{"formula": "In3Ga2AlN6", "sg": "Cm", "xc": "r2SCAN meta-GGA", "heat of formation [eV/atom]": -0.47}
{"formula": "rhombohedral AlYLu₂O₆", "sg": "R32, no. 155", "xc": "TPSS", "remark": "doubtful: it includes the strain energy of another functional's geometry", "heat of formation [eV/atom]": -3.31}
{"formula": "tetragonal K₂NiF₄", "sg": "I4/mmm, no. 139", "xc": "DFT (PBEsol)", "cell length a [Å]": 4.005, "length of lattice vector c [Å]": 12.94, "density [g/cm^3]": 3.407, "average nearest-neighbor distance ⟨dNN⟩ [Å]": 2.172, "experiment": "a = 4.013, c = 13.088 Å (diffraction)"}
{"formula": "hexagonal KBa₆Sc", "sg": "P-6m2, no. 187", "xc": "DFT (PBE)", "calculated bandgap [eV]": 0.00}
{"formula": "monoclinic Mg₂CdSnO₄", "sg": "Pm, no. 6", "case": "4 GPa", "xc": "PBEsol+D3", "remark": "doubtful: the cells may differ in a second way, such as a distortion that only some of them made, so their differences needn't come from the stated change", "mean atomic volume [Å3/atom]": 12.0}
{"formula": "antifluorite Rb₂Se", "sg": "Fm-3m, no. 225", "xc": "WC", "mean atomic volume [Å3/atom]": 40.8, "experiment": "volume = 42.97 Å³/atom (diffraction)"}
{"formula": "monoclinic NbMoO₄", "sg": "Cm, no. 8", "xc": "PBE+D3(BJ)", "average nearest-neighbor distance at the 6-coordinate Mo site [Å]": 2.038}
{"formula": "monoclinic BaVSi₃O₉", "sg": "Cc, no. 9", "xc": "PBE+U", "heat of formation [eV/atom]": -3.17}
{"formula": "Ge2ZrTiO6", "sg": "Fm-3m", "xc": "rSCAN", "calculated direct gap Eg,dir [eV]": 1.998}
{"formula": "tetragonal TaSbO₅", "sg": "I4mm, no. 107", "xc": "DFT (PBEsol)", "mean atomic volume [Å3/atom]": 18.4}
{"formula": "tetragonal Ni₂PCl", "sg": "P-4m2, no. 115", "case": "(001) plane strained biaxially by +3%, remaining dimensions unchanged", "xc": "WC", "softest optical mode frequency at q = 0 (negative if unstable) [cm^-1]": 108.2}
{"formula": "rhombohedral SnSi₄C₅", "sg": "R3m, no. 160", "case": "uniaxial ε_[11-20] = +3%, ε⊥ = 0", "xc": "PET-OMat-S (machine-learned potential)", "total energy per atom referenced to zero strain [meV/atom]": 12.06, "stress along the uniaxial loading direction (positive for tension) [GPa]": 10.76}
{"formula": "hexagonal Os₄HgPb", "sg": "P-6m2, no. 187", "xc": "DFT-LDA", "density of states N(E) averaged over approximately EF ± 0.2 eV [states/eV per atom]": 1.560, "highest spin magnetic moment among all atomic sites [Bohr magnetons]": 0.000}
{"formula": "trigonal WTiSSe₃", "sg": "P3m1, no. 156", "case": "(0001)-plane biaxial strain: -4.5%", "xc": "DFT (PBEsol)", "density of states N(E) averaged over approximately EF ± 0.2 eV [states/eV per atom]": 0.308}
{"formula": "trigonal PbSi₅C₆", "sg": "P3m1, no. 156", "xc": "PBE0@PBE", "calculated direct gap Eg,dir [eV]": 2.458}
{"formula": "paratellurite (TeO₂)", "xc": "WC", "orientationally averaged effective hole mass (harmonic average) [m₀]": 2.063}